First-principles data

r2SCAN run on WTi2IrO8 [Cmm2], at 15 GPa finished: a = 6.514 Å, b lattice parameter = 6.538 Å, unit cell dimension c = 5.788 Å, mass density = 8.080 g/cc, mean NN distance = 1.917 Å, minimum first-shell distance around Ti = 1.867 Å
HSE06 run on tetragonal Sn3Ge3Se5Te [P4mm, No. 99], +1.6% biaxial strain in the (001) plane finished: a = 4.237 Å, unit cell dimension c = 17.90 Å, mass density = 5.667 g/cc, mean NN distance = 2.710 Å, minimum first-shell distance around Te = 2.809 Å, longest Te bond length in the first coordination shell = 3.280 Å
r2SCAN run on trigonal VNbTaN3 [P3m1, No. 156] finished: a = 2.891 Å, unit cell dimension c = 8.406 Å, mass density = 10.01 g/cc, mean NN distance = 2.162 Å, minimum first-shell distance around N = 2.112 Å, longest N bond length in the first coordination shell = 2.219 Å
PBEsol run on AlFe2B2 MAB phase, +2.4% biaxial strain in the (001) plane finished: a = 2.964 Å, b lattice parameter = 11.26 Å, unit cell dimension c = 2.735 Å, mass density = 5.831 g/cc, mean NN distance = 2.026 Å, minimum first-shell distance around Al = 2.328 Å [observed: AlFe2B2 (Cmmm): a = 2.923, b = 11.046, c = 2.875 Å (diffraction, on the paper's own axes)]
HSE06+D3 run on α-CF4, at 1.5 GPa finished: a = 8.218 Å, b lattice parameter = 4.096 Å, unit cell dimension c = 7.953 Å, mass density = 2.492 g/cc, mean NN distance = 1.324 Å, minimum first-shell distance around C = 1.324 Å [observed: CF4 (C2/c): a = 8.435, b = 4.32, c = 8.48 Å (diffraction, on the paper's own axes)]
r2SCAN run on Ru4CoIr7 [C2], -1.2% uniaxial strain along [010] finished: a = 8.903 Å, b lattice parameter = 7.959 Å, unit cell dimension c = 4.665 Å, mass density = 18.44 g/cc, mean NN distance = 2.634 Å, minimum first-shell distance around Ru = 2.632 Å
r2SCAN run on monoclinic NiIrZr2Ge4 [Pm, No. 6], -1.5% uniaxial strain along [001] finished: a = 5.863 Å, b lattice parameter = 3.792 Å, unit cell dimension c = 6.210 Å, mass density = 8.707 g/cc, mean NN distance = 2.506 Å, minimum first-shell distance around Ni = 2.420 Å
r2SCAN run on orthorhombic MoTi4Si3 [Cmmm, No. 65], at 4 GPa finished: a = 5.599 Å, b lattice parameter = 11.54 Å, unit cell dimension c = 3.569 Å, mass density = 5.351 g/cc, mean NN distance = 2.649 Å, minimum first-shell distance around Si = 2.629 Å
PBEsol run on RbEuSe2 [R-3m] finished: a = 4.295 Å, unit cell dimension c = 23.45 Å, mass density = 5.258 g/cc, mean NN distance = 3.049 Å
r2SCAN run on trigonal LuLaO3 [P3m1, No. 156] finished: a = 3.766 Å, unit cell dimension c = 5.945 Å, mass density = 8.229 g/cc, mean NN distance = 2.289 Å, minimum first-shell distance around Lu = 2.164 Å, longest Lu bond length in the first coordination shell = 2.207 Å
r2SCAN run on orthorhombic AlCuSe2 [Fdd2, No. 43] finished: a = 7.911 Å, b lattice parameter = 7.914 Å, unit cell dimension c = 11.04 Å, mass density = 4.776 g/cc, mean NN distance = 2.406 Å [observed: AlCuSe2 (chalcopyrite, I-42d): density 4.7 g/cm³]
r2SCAN run on tetragonal Cu5MnAs [P4/mmm, No. 123], at 5 GPa finished: a = 3.690 Å, unit cell dimension c = 6.765 Å, mass density = 8.068 g/cc, mean NN distance = 2.473 Å, minimum first-shell distance around As = 2.432 Å, longest As bond length in the first coordination shell = 2.432 Å